SevenNet-0+D3(BJ) (machine-learned potential) predicts that CaMgS2 in Cmcm has a V/N of 21.6 Å³ per atom.

r²SCAN+rVV10 gives La2TiO5 in Cmcm an E_form of -3.52 eV per atom.

DFT-r2SCAN predicts that Ti3Ir2NiZnAl2 in Amm2 (remark: doubtful) has an electron-phonon interaction constant lambda of 0.451 and an electronic mean free path at T = 300 K of 2.788 nm.

MACE-MPA-0 (machine-learned potential) gives SrHOI in P63mc ((0001) in-plane biaxial strain of -2%) a V/N of 22.8 Å³ per atom.

vdW-DF3-opt2 gives TiNbVW in F-43m (+1.5% biaxial strain in the (001) plane) a N(E) within ~0.2 eV of E_F of 1.678 states/eV per atom, an average v_F of 3.777 10⁵ m/s, an elastic strain energy of 5.000 meV per atom and an average in-plane stress (tensile positive) of 3.478 GPa.

DFT-PBEsol predicts that ordered Ga0.2Al0.8Sb0.6As0.4 in R3m has a lowest q = 0 optical phonon frequency ν_opt (minus sign if imaginary) of 36.95 1/cm.

CHGNet 0.3.0+D3(BJ) (machine-learned potential) gives In6As5N in P31m ((10-10) in-plane biaxial strain of +0.5%) a V/N of 25.7 Å³ per atom.

HISS predicts that ordered GaSb0.75P0.25 in P-43m (-4.5% uniaxial deformation along [111]) has a V/N of 25.3 Å³ per atom.

DD-RSH-CAM gives ScZnAlO4 in R3m a calculated bandgap of 6.59 eV.

SCAN+rVV10 predicts that ordered Sn0.125Si0.875 in P3m1 has a calculated bandgap of 0.00 eV.

LAK predicts that Cu3SbS4 in P-43m (remark: doubtful: it includes the strain energy of another functional's geometry) has an E_form of -0.39 eV per atom. Experiment gives Cu3SbS4 (I-42m) a formation enthalpy of -248 kJ/mol, or -0.321 eV/atom (powder, 298 K, EMF).

DFT-r2SCAN gives Ti3Ir2CuGaAl2 in Amm2 a N(E) within ~0.2 eV of E_F of 0.414 states/eV per atom.

DFT-r2SCAN gives HfTiSnPtSe8 in P2/m (remark: doubtful: it includes the strain energy of another functional's geometry) an E_form of -0.86 eV per atom.

WC gives ordered CaAuP0.5Sb0.5 in P3m1 (under 4 GPa pressure) a lowest q = 0 optical phonon frequency ν_opt (minus sign if imaginary) of 63.29 1/cm.

DFT-r2SCAN gives Ti3Ru in Immm ((001) in-plane biaxial strain of -1%) a longest Ti bond length in the first coordination shell of 3.320 Å and a lattice strain perpendicular to the (001) planes of 0.745 %.

PET-MAD-S 1.6 (machine-learned potential) predicts that rock-salt SnTe in Fm-3m (-2.25% uniaxial strain along [001], other dimensions held) has a lowest q = 0 optical phonon frequency ν_opt (minus sign if imaginary) of 19.99 1/cm.